At the DFT (LDA) level, ordered Sn0.5Ge0.5 (C2/m, no. 12) (+4.5% isotropic strain within the (010) plane) shows a cell volume per atom of 22.7 Å³ per atom.

In the lab, ZnO (P63mc) at ambient pressure shows a volume of 11.90 Å³/atom (293 K, diffraction). According to DFT (PBEsol), ZnO (P42/mnm) (at 4.5 GPa) has a cell volume per atom of 12.0 Å³ per atom.

At the DFT (PBE) level, Cu3MnNi4 (I4/mmm, no. 139) shows a cell volume per atom of 11.5 Å³ per atom.

At the GFN1-xTB (tight binding) level, Ga5InN6 (Cm, no. 8) shows a cell volume per atom of 13.6 Å³ per atom.

In the lab, unstrained MnGeO3 (Pbca) shows a volume of 12.07 Å³/atom (diffraction). At the PET-OMat-S (machine-learned potential) level, ilmenite-type MnGeO3 (R-3) (-1% uniaxial strain along [0001]) shows a cell volume per atom of 10.9 Å³ per atom.

According to PET-MAD-S 1.6+D3(BJ) (machine-learned potential), ordered Hf0.75Zr0.25Se2 (C2/m, no. 12) (atomic ordering with C2/m symmetry) has a cell volume per atom of 25.2 Å³ per atom.

When AuGeSc (P63mc) at ambient pressure is measured, the volume is 18.34 Å³/atom (diffraction). According to TPSS, AuGeSc (P6_3mc, no. 186) (pressure: 15 GPa) has a cell volume per atom of 16.7 Å³ per atom.

In the lab, HfO2 (P21/c) shows a volume of 11.53 Å³/atom (diffraction). According to PW91, monoclinic hafnium(IV) oxide (P2_1/c, no. 14) has a cell volume per atom of 11.7 Å³ per atom.

According to EAM (force field), AuPd (R-3m, no. 166) (+0.8% isotropic strain within the (0001) plane) has a cell volume per atom of 16.0 Å³ per atom.

According to SevenNet-l3i5 (machine-learned potential), YFe3 (R-3m) has a cell volume per atom of 15.4 Å³ per atom.

At the PET-OMat-S (machine-learned potential) level, Mo3N4Ta3 (P4mm, no. 99) shows a cell volume per atom of 11.8 Å³ per atom.

According to DFT (PBE), As2AuCo2Cu (P-4m2, no. 115) has a cell volume per atom of 14.6 Å³ per atom.